Within DFT (LDA), ordered Si₀.₅Ge₀.₂₅Sn₀.₂₅ [P4̄m2] (-0.75% biaxial strain in the (001) plane) is found to have an energy relative to the unstrained cell of 1.074 meV/atom and a mean in-plane stress, positive in tension of -0.953 GPa.

Within DFT-r2SCAN, ordered Ge₀.₂₅Si₀.₇₅O₂ [Immm] (+3% biaxial strain in the (010) plane) is found to have a calculated smallest direct gap of 3.883 eV.

Within rev-vdW-DF2, ordered Hf₀.₅Zr₀.₅N [P4/mmm] (-2% uniaxial strain along [100]) is found to have a lowest optical phonon at the zone centre (negative if imaginary) of 177.1 cm⁻¹.

Within PET-OMat-S (machine-learned potential), CoMgCr₄O₈ [F4̄3m] (remark: not the ground state) is found to have a shear modulus (Hill average) of 80.55 GPa, a Young's modulus (Hill average) of 208.3 GPa, an elastic constant C11 of 248.2 GPa, an elastic constant C12 of 127.3 GPa, an elastic constant C44 of 97.66 GPa and a Poisson's ratio (Hill average) of 0.293.

Pt₂As [P4/nmm] was studied in DFT-PBE, where its density of states within about 0.2 eV of the Fermi level equals 0.516 states/eV per atom.

Within PET-OMat-S (machine-learned potential), ordered Sn₁.₅Ge₁.₅N₄ [Pm] (-0.75% biaxial strain in the (001) plane) is found to have an energy relative to the unstrained cell of 0.911 meV/atom and a mean in-plane stress, positive in tension of -1.160 GPa.

Within DFT-PBEsol, HfZrO4 [P21/m] (+1% uniaxial strain along [100], other dimensions held) is found to have an energy relative to the unstrained cell of 0.882 meV/atom and a uniaxial stress, positive in tension of 3.085 GPa.

Within mBJ, MgIr₂O₄ [Fd3̄m] (+3% biaxial strain in the (001) plane, other dimensions held) (remark: doubtful) is found to have an electron effective mass of 0.78 electron masses.

Within DFT-PBE, NbSiC₂ [Ima2] is found to have a density of states within about 0.4 eV of the Fermi level of 0.429 states/eV per atom and an energy relative to the R3m order of 47.87 meV/atom.

Bi-IV [Cmce] (-0.5% biaxial strain in the (001) plane) was studied in optB88-vdW, where its density of states within about 0.2 eV of the Fermi level equals 0.557 states/eV per atom.

MgGeN₂ [I4̄2d] was studied in LAK, where its volume equals 12 Å³ per atom.

Within DFT-PBEsol, WSSe [Pm] (-2.4% biaxial strain in the (001) plane) is found to have a calculated smallest direct gap of 0.967 eV. As measured, WSSe (alloy, P63/mmc) has an optical gap of 1.77 eV (1 layer, micro-photoluminescence peak).

Fe2Co [Fmmm] was studied in DFT-PBEsol, where its calculated band gap equals 0.0 eV.

Pt₄Ni₂Ge₃ [Amm2] was studied in SCAN, where its calculated band gap equals 0.0 eV.

Within HSEsol, an isolated sheet of InSbSeTe₂ (remark: doubtful) is found to have an ionization energy of 5.9 eV.

Within DFT-r2SCAN, Re₃Al [Cmcm] is found to have a volume of 15 Å³ per atom.